{"compound": "barium strontium cobalt oxide BaSr2Co2O6", "space_group": "I4/mmm, No. 139", "method": "r2SCAN", "largest atomic spin magnetic moment [μ_B]": 2.730}
{"compound": "Cd2SSe", "space_group": "P6_3mc, No. 186", "method": "PET-MAD-S 1.6 (machine-learned potential)", "remark": "without LO-TO splitting", "maximum zone-center phonon frequency (no LO-TO splitting) [cm-1]": 283}
{"compound": "Ge3Si7", "space_group": "Imm2, No. 44", "system": "-1.5% equibiaxial strain in (001)", "method": "GFN1-xTB (tight binding)", "calculated minimum direct band gap [eV]": 0.660}
{"compound": "CsCl-type AlPd", "system": "uniaxial strain ∥ [110]: +1.6%", "method": "MEAM (force field)", "remark": "without LO-TO splitting", "maximum zone-center phonon frequency (no LO-TO splitting) [cm-1]": 267}
{"compound": "yttrium niobate", "space_group": "P-4m2, No. 115", "measured": "YNbO4 (C2/c): band gap = 4.4 eV (transmittance)", "method": "WC", "calculated minimum direct band gap [eV]": 2.119}
{"compound": "HfZrSi2O8", "space_group": "I-4m2, No. 119", "system": "+1% equibiaxial strain in (110)", "method": "MACE-MPA-0 (machine-learned potential)", "strain energy per atom [meV atom⁻¹]": 2.189, "mean in-plane stress (negative in compression) [GPa]": 3.146}
{"compound": "cadmium zinc oxide CdZnO2", "space_group": "P3m1, No. 156", "method": "PBEsol", "bulk modulus K [GPa]": 117}
{"compound": "BiFeO2S", "space_group": "P4mm", "system": "+4.5% uniaxial strain along [110]", "method": "PET-OMat-S (machine-learned potential)", "strain energy per atom [meV atom⁻¹]": 16.84, "longitudinal stress in uniaxial tension (+) or compression (−) [GPa]": 6.607}
{"compound": "Fe2Cu2InAl intermetallic", "space_group": "P-6m2, No. 187", "system": "at 10 GPa", "method": "PW91", "calculated band-gap energy [eV]": 0.0}
{"compound": "Pb2AsI", "space_group": "Amm2, No. 38", "method": "rev-vdW-DF2", "calculated minimum direct band gap [eV]": 0.410}
{"compound": "GeSi3O8", "space_group": "C2/m", "system": "+1% biaxial strain in the (001) plane", "method": "PET-OMat-S (machine-learned potential)", "strain energy per atom [meV atom⁻¹]": 2.649, "mean in-plane stress (negative in compression) [GPa]": 5.035}
{"compound": "CdZnAsBr", "space_group": "R3m, No. 160", "system": "keeping the CdZnAsI lattice", "method": "PBE+D3(BJ)", "lowest optical phonon frequency at Γ (imaginary shown as negative) [cm-1]": -32.38}
{"compound": "AuInO2", "space_group": "P63/mmc", "system": "-1.2% uniaxial strain along [11-20]", "method": "PBEsol", "remark": "doubtful", "DOS within ~0.2 eV of EF [states/eV per atom]": 0.066}
{"compound": "molybdenum vanadium sulfide MoVS4", "system": "2D form, -1% in-plane uniaxial strain perpendicular to the shortest lattice vector", "method": "PBEsol", "work function φ [eV]": 6.0}
{"compound": "NbW intermetallic", "space_group": "Pm-3m, No. 221", "method": "PBE", "remark": "doubtful: it includes the strain energy of another functional's geometry", "ΔE (vs. Cmmm phase) [meV atom⁻¹]": 5.16}
{"compound": "indium gallium antimonide In2Ga3Sb5", "space_group": "I-4m2, No. 119", "system": "+1.6% equibiaxial strain in (001)", "method": "PBEsol", "remark": "doubtful", "strain energy per atom [meV atom⁻¹]": 2.776}